Calculated properties

crystal  symmetry  case  measured  method  remark  result
Cd5STe4  I4/mmm, tetragonal  -  -  PBE  -  density 6.661 g/cm³; mean distance to the nearest neighbour 2.885 Å; lattice constant a 4.240 Å; lattice constant c 30.64 Å; mean distance from the Cd site to its 6 nearest neighbours 3.026 Å
Ti6ZnSn  P-6m2, hexagonal  (11-20) plane strained biaxially by +1%  -  PET-OMAD-S (machine-learned potential)  -  energy relative to the unstrained cell 1.771 meV/atom; mean in-plane stress, positive in tension 1.568 GPa
Ag2InSn  P-6m2, hexagonal  +0.75% uniaxial deformation along [0001]  -  PBE  doubtful  mean Fermi velocity 9.337 10⁵ m/s
YAuOS  P3m1  -  -  PBEsol  -  lowest optical phonon at the zone centre (negative if imaginary) -98.06 cm⁻¹
Sb2Se3  -  2D sheet  -  LDA  -  lattice constant a 3.948 Å; lattice constant b 9.596 Å; mean distance to the nearest neighbour 2.694 Å; height between the outermost atoms 6.167 Å
Pd2SiO4  Fd-3m, cubic  -  -  MS2  -  density of states within about 0.4 eV of the Fermi level 1.036 states/eV per atom
TiNbCN  P3m1, trigonal  -  -  LDA (VWN)  -  density of states within about 0.2 eV of the Fermi level 0.736 states/eV per atom; mean Fermi velocity 2.472 10⁵ m/s
HfNb3N4  R-3m, rhombohedral  -  -  PBEsol  -  volume 10.7 Å³ per atom
paraelectric LiNbO3  R-3c  -  volume 10.29 Å³/atom (diffraction)  WC  -  volume 10.7 Å³ per atom
SnC7  P-43m  -  -  PBE  -  density 5.167 g/cm³; mean distance to the nearest neighbour 1.718 Å; lattice constant a 4.024 Å; mean distance from the Sn site to its 4 nearest neighbours 1.952 Å
MgAl  R-3m  +0.5% uniaxial strain along [1-100]  -  PET-OMat-S (machine-learned potential)  -  volume 19.5 Å³ per atom
LaMn4Zn8  I4/mmm, tetragonal  at the lattice parameters of LaMn4Al8  -  PBE  -  net magnetic moment 0.81 μB per atom
SnGeSe2  Pmc21  -0.5% biaxial strain in the (001) plane  -  LDA  -  volume 23.6 Å³ per atom
SnPbO3  Amm2, orthorhombic  -  -  LDA  -  longest distance from O to its first shell of neighbours 2.082 Å
AlGaSbAs  Cm, monoclinic  -  -  r2SCAN  -  calculated smallest direct gap 0.254 eV
CdZnSSe  P3m1, trigonal  -  -  Stillinger-Weber (force field)  -  volume 23.6 Å³ per atom
GaAlSb2  R3m, rhombohedral  -  Al0.5Ga0.5Sb (alloy, F-43m): Knoop hardness 335 kgf/mm² (polycrystal)  PET-OMat-S (machine-learned potential)  -  elastic constant C44 25.65 GPa; Poisson's ratio (Hill average) 0.248; Vickers hardness (empirical estimate) 4.387 GPa; longitudinal speed of sound in a polycrystal 4.301 km/s; transverse speed of sound in a polycrystal 2.490 km/s; elastic Debye temperature 264.4 K
h-BN  -  (0001) plane strained biaxially by -1%  -  PBE  -  mean electron effective mass 0.51 electron masses
YScSi2O7  C2, monoclinic  (100) plane strained biaxially by -0.8%  -  PBEsol  doubtful  hole mass (harmonic mean over directions) 2.112 m_e
AuCu3Sn4  P2/m, monoclinic  -  -  r2SCAN  doubtful: it includes the strain energy of another functional's geometry  formation energy -0.03 eV per atom
RhIrO4  Cmmm, orthorhombic  under 16 GPa  -  PBE  -  density of states within about 0.2 eV of the Fermi level 0.501 states/eV per atom
Hg4ZnS2Se3  Imm2, orthorhombic  -  -  PBEsol  -  density 7.444 g/cm³; mean distance to the nearest neighbour 2.493 Å; lattice constant a 4.187 Å; lattice constant b 20.97 Å; lattice constant c 5.938 Å; mean distance from the Hg site to its 4 nearest neighbours 2.615 Å
MnPd2Al  I4/mmm, tetragonal  -  MnPd2Al (cubic, Pm-3m): ordered moment 4.4 μB (for Mn, 4.2 K)  HSE06  not the ground state  largest spin moment on one atom 4.297 μB
BaSnF4  P4/nmm  +3% uniaxial strain along [110]  BaSnF4 (P4/nmm): highest zone-centre phonon 467 cm⁻¹ (powder, Raman at ambient pressure)  PBE+D3(BJ)  without LO-TO splitting  highest zone-center phonon frequency 444 cm⁻¹